r2SCAN+rVV10 gives Cu6MnWSe8 (P-4m2) a mean atomic volume of 21.2 Å³/atom.
r2SCAN meta-GGA gives Zn₂SnSiP₄ (I4̄, tetragonal) a mean atomic volume of 20.7 Å³/atom.
r2SCAN+rVV10 predicts that Cu₅S₄ (R3m, rhombohedral) has a mean atomic volume of 16.1 Å³/atom.
r2SCAN+U gives Li₇W₅O₁₆ (P1, triclinic) a mean atomic volume of 11.1 Å³/atom.
r2SCAN meta-GGA predicts that L10 CoPt (P4/mmm, tetragonal) has a mean atomic volume of 13.3 Å³/atom. As measured, CoPt (P4/mmm) has a volume of 13.34 Å³/atom (diffraction).
HSE06 hybrid DFT predicts that Cs₂PtAs₂ (Cmcm, orthorhombic) has a mean atomic volume of 34.9 Å³/atom.
r2SCAN meta-GGA predicts that Pb4Hf3TiO12 (Pm) has a mean atomic volume of 13.9 Å³/atom.
r2SCAN meta-GGA gives NbP (P-6m2) a mean atomic volume of 16.0 Å³/atom.
r2SCAN+rVV10 gives zirconium tritelluride (ZrTe₃) (P2₁/m, monoclinic) a mean atomic volume of 29.5 Å³/atom. In the lab, it shows a volume of 28.95 Å³/atom (293 K, diffraction).
r2SCAN meta-GGA gives Ti₂In₂C (P3̄m1, trigonal) (treated as non-magnetic) a mean atomic volume of 16.6 Å³/atom.
r2SCAN+rVV10 gives BiScS₃ (Pnma, orthorhombic) a mean atomic volume of 23.2 Å³/atom.
r2SCAN+rVV10 gives Cu₂MgGeSe₄ (I4̄, tetragonal) a mean atomic volume of 22.3 Å³/atom.
r2SCAN meta-GGA predicts that Na₂HoWO₄(PO₄) (Ibca, orthorhombic) has a mean atomic volume of 14.3 Å³/atom.
HSEsol predicts that indium orthoniobate (InNbO₄) (P2/c, monoclinic) has a mean atomic volume of 11.8 Å³/atom. When it is measured, the volume is 11.96 Å³/atom (diffraction).
r2SCAN+rVV10 gives SrIn₂P₂ (P6₃/mmc, hexagonal) a mean atomic volume of 26.1 Å³/atom. In the lab, SrIn2P2 (P63/mmc) shows a volume of 25.86 Å³/atom (90 K, diffraction).
r2SCAN meta-GGA predicts that Ga₈Ta₇MoF₄₈ (P1, triclinic) has a mean atomic volume of 15.9 Å³/atom.
r2SCAN meta-GGA gives Mo2IrB2 (Pnnm) a mean atomic volume of 11.2 Å³/atom. Measurements on it find a volume of 11.20 Å³/atom (diffraction).
DFT (PBEsol) gives Sc₃Se₂S (Immm, orthorhombic) a mean atomic volume of 18.8 Å³/atom.
r2SCAN meta-GGA predicts that RhSn6Ir3S6 (R-3) has a mean atomic volume of 20.9 Å³/atom.
r2SCAN meta-GGA gives Fe₈Si (I4/mmm, tetragonal) a mean atomic volume of 11.7 Å³/atom.
r2SCAN meta-GGA gives BaMg₂F₆ (P4/mmm, tetragonal) a mean atomic volume of 14.4 Å³/atom.
r2SCAN+U gives Li₃Mn₃Ti₂O₁₀ (P1̄, triclinic) a mean atomic volume of 10.3 Å³/atom.
r2SCAN+rVV10 gives dimorphite (tetraarsenic trisulfide) (Pnma, orthorhombic) a mean atomic volume of 26.1 Å³/atom. Experiment gives it a volume of 26.28 Å³/atom (diffraction).
r2SCAN meta-GGA gives Ti₂WRh₉ (R3m, rhombohedral) a mean atomic volume of 14.0 Å³/atom.
r2SCAN meta-GGA gives Hf3AlC (Cmcm) a mean atomic volume of 17.3 Å³/atom.
r2SCAN+U gives Cr(BF₄)F (C2/c, monoclinic) a mean atomic volume of 13.7 Å³/atom.
r2SCAN meta-GGA predicts that Ti3O5 (Cmcm) has a mean atomic volume of 11.5 Å³/atom. Experimentally, it has a volume of 10.77 Å³/atom (diffraction).
r2SCAN meta-GGA gives La₄WSi₅O₁₈ (P1, triclinic) a mean atomic volume of 14.3 Å³/atom.
r2SCAN+U gives Zn16TiW7O32 (C2) a mean atomic volume of 13.1 Å³/atom.
r2SCAN+rVV10 gives Cu₁₆Mg₈Sn₇MoTe₃₂ (I4̄2m, tetragonal) a mean atomic volume of 29.4 Å³/atom.
DFT (PBEsol) gives SrCu₂O₂ (I4₁/amd, tetragonal) a mean atomic volume of 14.3 Å³/atom.
r2SCAN+rVV10 predicts that KCa8Mn15Sb16 (Cm) has a mean atomic volume of 26.6 Å³/atom.